DFT results

r²SCAN predicts that layered LiNbO2 has a theoretical lowest direct band-gap energy E_dir of 1.818 eV.
GGA-PBEsol gives neutral Va_Ti (next to 2 Pt and 6 Si) in Ti4Pt3NiSi8 [No. 6] (32 atoms per supercell, pure elements as reference) (remark: doubtful: it includes the strain energy of another functional's geometry) an E_f of 2.29 eV.
MACE-MPA-0 (machine-learned potential) gives In_Sn in CdSnAs2 [No. 166] (site fraction 1/7) a substitution energy E_sub of 0.09 eV.
PBE+D3(BJ) gives an ultrathin sheet of ordered GaTe0.5Se0.5 [No. 8] (layer number N = 1) a formation energy per atom of -0.35 eV per atom.
As measured, the (110) surface of ZnSe (F-43m) has an ionisation energy of 6.82 eV ((110) face, photothreshold). LDA gives the (110) surface plane of ZnSe (6.0 Å slab) an ionization energy of 5.90 eV.
GGA-PBEsol gives the (110) surface plane of NbP [No. 109] (5.9 Å slab) (remark: doubtful: it includes the strain energy of another functional's geometry) a specific surface energy of 2.48 J m-2.
r²SCAN predicts that the (11-20) surface plane of TiTaAlC [No. 164] (4.6 Å slab) has a DOS within ~0.2 eV of E_F of 0.575 states/eV per atom.
PET-MAD-S 1.6 (machine-learned potential) gives TiVSi4 [F222] a bulk elastic modulus of 152 GPa.
PBE+D4 gives the (001) surface plane of KF [No. 225] (21.3 Å slab) (remark: doubtful: it includes the strain energy of another functional's geometry) a specific surface energy of 0.22 J m-2.
GGA-PBEsol predicts that an ultrathin sheet of ScBi3S2Se2Te2 has a theoretical band gap E_g of 1.22 eV.
When GaSe (P-6m2) is measured, the ionisation energy is 5.4 eV (ultraviolet photoemission in ultrahigh vacuum). r2SCAN+D4 gives an ultrathin sheet of β-GaSe [No. 194] (3-layer slab) an ionization energy of 5.57 eV.
GGA-PBEsol gives Mn_Ni in rhombohedral Ni3C (site fraction 1/24) a unit cell dimension a of 4.532 Å, a length of lattice vector c of 12.83 Å, a mean dopant–neighbour distance over the 2 closest atoms of 1.873 Å and a relative change in mean atomic volume of 0.354 %.
GGA-PBE predicts that ordered Sn0.5Ge0.5O2 [No. 65] has a unit cell dimension a of 6.527 Å, a lattice parameter b of 6.645 Å, a length of lattice vector c of 3.086 Å, a density of 6.334 g/cc, an average nearest-neighbor distance ⟨d_NN⟩ of 1.952 Å and an average distance from Ge to its 6 nearest neighbors of 1.946 Å.
As measured, AlAs (F-43m) has an ionisation energy of 6 eV. GGA-PBEsol gives the (10-10) surface plane of wurtzite AlAs (10.4 Å slab) an ionization energy of 5.38 eV.
r²SCAN gives neutral Va_H in CaGaGeH [No. 156] (36 atoms per supercell, pure elements as reference) an E_f of 0.53 eV.
GGA-PBE predicts that the (001) surface plane of rocksalt ZrN [No. 225] (4.6 Å slab) has a specific surface energy of 1.40 J m-2.
GGA-PBEsol gives a neutral P vacancy (site 2 of 2) in Ti2P [P-62m] (27-atom cell) (remark: doubtful) a DOS within ~0.4 eV of E_F of 0.720 states/eV per atom.
GGA-PBEsol gives the (001) surface of RuRh [C2/m] (16.5 Å film) a specific surface energy of 2.96 J m-2.
GGA-PBEsol gives the (010) surface of TaNbSb2 [Imm2] (7.4 Å film) a vacuum work function of 4.55 eV.
PET-OMAD-S (machine-learned potential) gives the (11-20) surface of θ-TaN [P-6m2] (8.8 Å film) a specific surface energy of 3.06 J m-2.
GGA-PBE predicts that the (100) surface plane of CoCu [No. 12] (8.2 Å slab) has a vacuum work function of 4.85 eV.
PBE+D3(BJ) predicts that MoReSe4 [Cm] has a mean atomic volume of 19.6 Å3/atom.
PBE+D3 gives CuInSe2 [R3m] a DOS within ~0.4 eV of E_F of 0.183 states/eV per atom.
GGA-PBEsol gives the (11-20) surface plane of TiMoN [No. 156] (4.5 Å slab) a DOS within ~0.2 eV of E_F of 0.668 states/eV per atom.
PW91 predicts that W2Mo [No. 65] has a DOS within ~0.2 eV of E_F of 0.535 states/eV per atom.
MACE-MPA-0 (machine-learned potential) predicts that La3In4I [No. 140] has a C44 of 25.24 GPa and a maximum zone-centre phonon frequency ω_max of the modelled cell of 162.6 cm⁻¹.
GGA-PBE predicts that Zn_Al (site 4 of 5) in CdAl7 [No. 10] (3.57% Zn doping) has a DOS within ~0.4 eV of E_F of 0.412 states/eV per atom.
r2SCAN+rVV10 predicts that the (100) surface plane of NiAl [No. 12] (21.4 Å slab) has a DOS within ~0.2 eV of E_F of 0.541 states/eV per atom.
r²SCAN gives the (11-20) surface of H2Cd2O2BrCl [P3m1] (9.2 Å film) (remark: doubtful: it includes the strain energy of another functional's geometry) a specific surface energy of 0.41 J m-2.
LDA predicts that the (110) surface of BeCo2Si [Fm-3m] (3.8 Å film) has a vacuum work function of 5.21 eV.
GGA-PBEsol gives MoCrSi2 [No. 4] (remark: doubtful) a net magnetic moment μ of 0.28 μ_B/atom.
GGA-PBE gives the (11-20) surface plane of Ba2AgAuBi2 [No. 187] (5.0 Å slab) an average nearest-neighbor distance ⟨d_NN⟩ of 2.962 Å, a geometric slab thickness excluding atomic radii of 3.106 Å and a shortest interatomic distance of 2.811 Å.